Calculated properties

Crystal, Symmetry, Case, experiment, Theory, Remark, Result
Ga2Al2N3As, Cmm2, -, -, HISS, without LO-TO splitting, highest Γ-point phonon frequency 613 1/cm
4H-SnS2, "P63mc, #186", -, "SnS2 (P-3m1): thermal conductivity = 3.45 W/(m K) (nanostructure, 16 nm, in the basal plane, 295 K, microfabricated thermoelectric measurement platform)", rVV10, -, lowest optical phonon frequency at Γ (imaginary shown as negative) 28.65 1/cm; directionally averaged lattice thermal conductivity κ_L at 300 K 7.314 W/m·K; lattice thermal conductivity perpendicular to the c axis at 300 K 9.973 W/m·K; c-axis lattice thermal conductivity at 300 K 1.995 W/m·K; Tr(κ_L)/3 at 300 K with zero isotopic mass variance 7.434 W/m·K
Au, -, uniaxially strained by +3% along [001], "unstrained Au (Fm-3m): volume = 16.88 Å³/atom (293 K, diffraction)", OFR2, -, mean atomic volume 17 Å³/atom
TiSi2C3, "P3m1, #156", -, -, r2SCAN+D3(BJ)-ATM, doubtful, conduction-band effective mass 1.10 m_0
BaSrGe, F-43m, -, -, PET-MAD-S 1.6+D3(BJ) (machine-learned potential), -, Hill shear modulus 15.22 GPa; aggregate Young's modulus Y (VRH) 38.81 GPa; elastic stiffness coefficient c11 61.67 GPa; elastic stiffness coefficient c12 12.28 GPa; elastic stiffness coefficient c44 10.89 GPa; ν_H 0.275
Al7N2P4As, "R3m, #160", using the Ga7N2P4As cell parameters, -, HSE06, -, calculated E_g^dir 0.516 eV
SrAu2Zn, R-3m, -, -, r2SCAN+D3(BJ)-ATM, -, DOS within ~0.2 eV of E_F 0.364 states/eV per atom; Fermi-surface average of v_F 8.545 10⁵ m/s
Cs2PbCl3I, I4mm, -, -, HSE06, -, calculated E_g^dir 3.323 eV